{"compound": "zinc-blende BeSe", "space_group": "F-43m", "method": "DFT (PBEsol)", "bulk modulus [GPa]": 80, "measured": "bulk modulus 92.2 GPa (zinc blende (B3), powder, 300 K)"}
{"compound": "cubic antiperovskite Ca3NBi", "method": "DFT-LDA", "Poisson's ratio (Hill average)": 0.173, "longitudinal speed of sound in a polycrystal [km/s]": 5.162, "transverse speed of sound in a polycrystal [km/s]": 3.247, "elastic Debye temperature [K]": 379.9}
{"compound": "RuFe", "space_group": "Pm-3m, no. 221", "method": "DFT (PBE)", "bulk modulus [GPa]": 216}
{"compound": "LiCo2S4", "space_group": "Fd-3m, no. 227", "method": "DFT (PBE)", "density [g/cm³]": 3.750, "mean distance to the nearest neighbour [Å]": 2.279, "lattice constant a [Å]": 9.642, "mean distance from the Co site to its 6 nearest neighbours [Å]": 2.266}
{"compound": "V6NiSi", "space_group": "Pm-3, no. 200", "method": "MACE-MPA-0 (machine-learned potential)", "lowest optical phonon at the zone centre (negative if imaginary) [cm⁻¹]": 105.7}
{"compound": "ordered Hf0.5Zr0.5O2", "space_group": "I-4m2, no. 119", "system": "sheared by +3% between the [110] and [001] axes", "method": "DFT (PBEsol)", "energy relative to the unstrained cell [meV/atom]": 0.848, "shear stress [GPa]": 0.662}
{"compound": "TaRuCo2", "space_group": "P4/mmm", "method": "DFT (PBE)", "lowest optical phonon at the zone centre (negative if imaginary) [cm⁻¹]": 134.7}
{"compound": "hexagonal La2O3", "space_group": "P-3m1", "method": "DFT (PBEsol)", "density [g/cm³]": 6.788, "mean distance to the nearest neighbour [Å]": 2.418, "lattice constant a [Å]": 3.904, "lattice constant c [Å]": 6.037, "mean distance from the La site to its 7 nearest neighbours [Å]": 2.508, "measured": "density 6500 kg/m³, a = 3.93, c = 6.139 Å (powder X-ray diffraction)"}
{"compound": "PbZnSeTe", "space_group": "Fmmm, no. 69", "method": "DFT-LDA", "computed band gap [eV]": 0.00}
{"compound": "ordered Sn0.75Ge0.25O2", "space_group": "Pmm2, no. 25", "method": "SevenNet-l3i5 (machine-learned potential)", "formation energy [eV per atom]": -1.60}
{"compound": "Cs4ClBr3", "space_group": "Cmmm", "method": "PET-MAD-S 1.6 (machine-learned potential)", "bulk modulus [GPa]": 14}
{"compound": "GaAlNP", "space_group": "R3m, no. 160", "system": "under an applied pressure of 2.5 GPa", "method": "DFT (PBEsol)", "lowest optical phonon at the zone centre (negative if imaginary) [cm⁻¹]": 116.0}
{"compound": "Zn4PTe2Br", "space_group": "Pmm2, no. 25", "method": "DFT (PBE)", "mean electron effective mass [electron masses]": 0.12}
{"compound": "CdSnSiGeO7", "space_group": "P1, no. 1", "system": "+2% (001) biaxial strain", "method": "SevenNet-0+D3(BJ) (machine-learned potential)", "volume [Å³ per atom]": 12.9}
{"compound": "ordered Mg0.5Zn0.5O", "space_group": "Pm, no. 6", "method": "DFT (PBEsol)", "mean electron effective mass [electron masses]": 0.26}
{"compound": "HfSeTe", "system": "nanosheet, in-plane εxx = εyy = +3.6%", "method": "DFT (PBE)", "remark": "without LO-TO splitting", "highest zone-center phonon frequency [cm⁻¹]": 187}
{"compound": "CoNiZnSn", "space_group": "P4mm, no. 99", "system": "-1.2% (001) biaxial strain", "method": "DFT-LDA", "density of states within about 0.2 eV of the Fermi level [states/eV per atom]": 0.666, "spin polarisation near the Fermi level [%]": -4.85, "largest spin moment on one atom [μB]": 0.527}
{"compound": "hexagonal WSi2", "method": "r2SCAN meta-GGA", "remark": "doubtful: the gap is so narrow that the bands may be crossed or inverted", "computed smallest direct gap [eV]": 0.828}
{"compound": "Pb", "space_group": "Fm-3m, no. 225", "method": "r²SCAN+rVV10", "density of states within about 0.2 eV of the Fermi level [states/eV per atom]": 0.477, "mean Fermi velocity [10⁵ m/s]": 14.80}
{"compound": "cubic SrZrO3", "method": "DFT (PBE)", "mean electronic relative permittivity": 4.587, "long-wavelength refractive index (mean over directions)": 2.142, "birefringence (extraordinary less ordinary index)": 0.000}
{"compound": "MgSiAs2", "space_group": "Pna21, no. 33", "method": "TPSS", "hole mass (harmonic mean over directions) [m_e]": 0.307}
{"compound": "Hf3Si3N8", "space_group": "R3, no. 146", "method": "DFT (PBE)", "computed smallest direct gap [eV]": 2.819}
{"compound": "Zr2Nb6C3N5", "space_group": "P3m1, no. 156", "system": "(0001) in-plane biaxial strain of +3%, no out-of-plane cell relaxation", "method": "PET-MAD-S 1.6 (machine-learned potential)", "energy relative to the unstrained cell [meV/atom]": 34.01, "mean in-plane stress, positive in tension [GPa]": 14.70}
{"compound": "Fe3Co2Pd5", "space_group": "C2/m", "method": "DFT-LDA", "net magnetic moment [μB per atom]": 1.44}
{"compound": "Y2Re4SiGeC2", "space_group": "Amm2, no. 38", "method": "DFT (PBE)", "longest distance from Y to its first shell of neighbours [Å]": 3.415}
{"compound": "BeO", "space_group": "F-43m", "system": "+1.6% biaxial strain in the (111) plane, other dimensions held", "method": "GW (G₀W₀@PBE)", "computed smallest direct gap [eV]": 9.657, "measured": "unstrained BeO (wurtzite, P63mc): band gap 10.6 eV"}
{"compound": "YAgGe", "space_group": "P-62m", "system": "-3% uniaxial strain along [11-20], other dimensions held", "method": "PET-OMat-S (machine-learned potential)", "energy relative to the unstrained cell [meV/atom]": 8.334, "uniaxial stress, positive in tension [GPa]": -4.395}
{"compound": "ordered Sn0.2Si0.3Ge0.5", "space_group": "I-4m2, no. 119", "method": "PET-MAD-S 1.6 (machine-learned potential)", "bulk modulus [GPa]": 65}
{"compound": "BaTiGa4", "space_group": "P6/mmm, no. 191", "method": "PET-OMat-S (machine-learned potential)", "elastic constant C44 [GPa]": 38.08, "Poisson's ratio (Hill average)": 0.289, "longitudinal speed of sound in a polycrystal [km/s]": 3.893, "transverse speed of sound in a polycrystal [km/s]": 2.122, "elastic Debye temperature [K]": 250.8}
{"compound": "FeCo2Pd", "space_group": "P4mm", "method": "SevenNet-0 (machine-learned potential)", "elastic constant C44 [GPa]": 94.94, "Poisson's ratio (Hill average)": 0.213, "longitudinal speed of sound in a polycrystal [km/s]": 4.042, "transverse speed of sound in a polycrystal [km/s]": 2.442, "elastic Debye temperature [K]": 347.8}
{"compound": "fluorite-type AuIn2", "method": "PBE+D3(BJ)", "volume [Å³ per atom]": 23.6, "measured": "volume 22.91 Å³/atom (diffraction)"}
{"compound": "t-ZrO2", "method": "DFT (PBE)", "elastic constant C33 [GPa]": 253.6, "elastic constant C44 [GPa]": 13.65, "Poisson's ratio (Hill average)": 0.355, "longitudinal speed of sound in a polycrystal [km/s]": 6.333, "transverse speed of sound in a polycrystal [km/s]": 3.005, "elastic Debye temperature [K]": 445.7, "measured": "Poisson's ratio 0.32 (tetragonal, ceramic); ZrO2 (phase not stated): longitudinal speed of sound 7020 m/s, or 7.02 km/s (ceramic, sample density 5.70 g/cm3), transverse speed of sound 3660 m/s (ceramic, sample density 5.70 g/cm3)"}